Benchmark for Na2Th(PO4)2 (C2/c)

Volume. Experiment gives 12.34 Å³/atom (diffraction). Calculations give 12.49 Å³/atom with r2SCAN.